[MACE-MPA-0+D3(BJ) (machine-learned potential)] ScAu3O6 (P-1) (remark: doubtful): volume = 14 Å^3/atom
[GGA-PBEsol] Cd3Hg2ZnTe6 (P3m1), +0.8% biaxial strain in the (0001) plane: volume = 33 Å^3/atom
[DFT-LDA] hanawaltite (Hg₇O₃Cl₂), +1% biaxial strain in the (001) plane (remark: doubtful: it relaxed to a cell whose proportions differ from the given one's by over 8%): volume = 21 Å^3/atom [experiment: unstrained Hg7O3Cl2 (Pbcm): volume 22.09 Å³/atom (diffraction)]
[HSE06 hybrid DFT] orthorhombic NbAu₅ (Cmmm), +2% biaxial strain in the (001) plane: volume = 18 Å^3/atom
[GGA-PBEsol] monoclinic KP₃O₈ (C2/m): volume = 12 Å^3/atom
[PET-OMAD-S (machine-learned potential)] PdCo3GeSi3 (R3), at 5 GPa: volume = 11 Å^3/atom
[rev-vdW-DF2] Zr2TiSn2Se10 (P3m1), -2.4% uniaxial strain along [1-100]: volume = 25 Å^3/atom
[PET-OMat-S (machine-learned potential)] tetragonal Hf₂OCl₅ (I4/mmm), -2% biaxial strain in the (001) plane: volume = 27 Å^3/atom